{"compound": "Zn2Ga3Al3", "space_group": "Immm", "system": "(010) surface, 9.9 Å film", "method": "hybrid DFT (HSE06)", "work function [eV]": 4.42}
{"compound": "Nd2Ru2O7", "space_group": "I41/amd", "method": "hybrid DFT (HSE06)", "density of states within about 0.4 eV of the Fermi level [states/eV per atom]": 0.026, "spin polarisation near the Fermi level [%]": -98.50, "largest spin moment on one atom [μB]": 2.865, "measured": "Nd2Ru2O7 (cubic pyrochlore, Fd-3m): ordered moment = 1.54 μB (for Nd, 0.4 K, powder neutron diffraction)"}
{"compound": "orthorhombic dichromium boride(0 1 0) surface", "system": "d_slab = 7.3 Å", "method": "DFT (PBEsol)", "density of states within about 0.2 eV of the Fermi level [states/eV per atom]": 1.136}
{"compound": "O3-sodium titanium disulfide(11-20) surface", "space_group": "R-3m, No. 166", "system": "d_slab = 13.9 Å", "method": "HISS", "density of states within about 0.2 eV of the Fermi level [states/eV per atom]": 0.268}
{"compound": "MgPb4S4Se(1 0 0) surface", "space_group": "C2/m, No. 12", "system": "d_slab = 11.8 Å", "method": "r²SCAN+SOC", "remark": "doubtful: it includes the strain energy of another functional's geometry", "surface energy [J/m²]": 0.30}
{"compound": "TiAuAl(1 1 0) surface", "space_group": "F-43m, No. 216", "system": "d_slab = 12.8 Å", "method": "hybrid DFT (HSE06)", "ionization potential [eV]": 4.30}
{"compound": "YScGe2", "space_group": "Pmc21, No. 26", "system": "neutral Sc(Y), 32-site supercell", "method": "r²SCAN+D3(BJ)-ATM", "density of states within about 0.4 eV of the Fermi level [states/eV per atom]": 0.462}
{"compound": "FeCo3Pd2", "space_group": "P-3m1, No. 164", "method": "HSEsol", "density of states within about 0.2 eV of the Fermi level [states/eV per atom]": 0.466, "spin polarisation near the Fermi level [%]": -52.36, "largest spin moment on one atom [μB]": 3.237}
{"compound": "Na5GaGe2", "space_group": "P21/m", "system": "neutral Na vacancy (13-fold site), 32-atom cell", "method": "DFT (r2SCAN)", "mean outward shift of the defect site's first shell of neighbours [Å]": -0.150, "largest shift of a host atom [Å]": 1.291}
{"compound": "TaVO5", "space_group": "Pnma, No. 62", "system": "Cr(V), 1 out of 4", "method": "DFT (PBEsol)", "net spin moment of the cell [μB]": 1, "largest spin moment on one atom [μB]": 0.620}
{"compound": "Sr2Pt4Ga3Si", "space_group": "C222, No. 21", "system": "Ge(Ga) (4-fold site), 1 out of 9", "method": "DFT (LDA)", "density of states within about 0.4 eV of the Fermi level [states/eV per atom]": 0.444}
{"compound": "HfFeIrGa(1 1 0) surface", "space_group": "F-43m, No. 216", "system": "d_slab = 8.7 Å", "method": "hybrid DFT (HSE06)", "largest spin moment on one atom [μB]": 3.228}
{"compound": "CaCr2HfO6", "space_group": "R3, No. 146", "system": "neutral Vac(O) (4-fold site), 40-site supercell", "method": "DFT (PBEsol)", "net spin moment of the cell [μB]": 0.000, "largest spin moment on one atom [μB]": 2.587}
{"compound": "Rh3CoGa4", "space_group": "P4/mmm, No. 123", "method": "PBEsol+DMFT", "largest lasting moment of a d shell in the paramagnet [μB]": 0.330, "largest instantaneous moment of a d shell [μB]": 1.414}
{"compound": "Ca2MnRe3O16", "space_group": "Cm, No. 8", "method": "r²SCAN+D3(BJ)", "energy of formation [eV per atom]": -2.04}
{"compound": "GaAlTe3(0 1 0) surface", "space_group": "Cc, No. 9", "system": "d_slab = 6.3 Å", "method": "hybrid DFT (HSE06)", "computed band gap [eV]": 1.37}